First-principles data

Q: What does HSE06 give for Cs2MgI4 (I4/mmm)?
A: The calculated energy band gap is 3.57 eV.

As measured, Cs2NaFeCl6 (Fm-3m) has an optical gap of 2.1 eV (roughly, at room temperature, by optical absorption and photoluminescence, on a single crystal).
Q: What does HSE06 give for cesium sodium iron chloride double perovskite (110) (Fm-3m, #225) (7.3 Å film)?
A: The calculated energy band gap is 3.26 eV.

Task: estimate the GGA-PBEsol result for InGa2N2As (11-20) (P3m1, #156) (5.3 Å film).
Answer: calculated energy band gap 0.40 eV

Q: What does HSE06 give for K3Mg2ZnAs3O12 (C2, #5)?
A: The calculated energy band gap is 5.50 eV.

Task: estimate the HSE06+D3 result for a free-standing 2D crystal of ZrSn2S6 (P-31m, #162) (3 layers).
Answer: calculated energy band gap 1.80 eV

In the lab, Cr3C2 (Pnma) shows a band gap of 0 eV (metallic, no gap).
Q: What does WC give for Cr3C2 (Cmcm)?
A: The calculated energy band gap is 0.00 eV.

Q: What does HSE06 give for ScHf2Zn9 (C2/m, #12)?
A: The calculated energy band gap is 0.00 eV.

Q: What does GGA-PBEsol give for Mn2SbVO6 (010) (P21/c, #14) (5.4 Å film) (remark: not the ground state)?
A: The calculated energy band gap is 0.89 eV.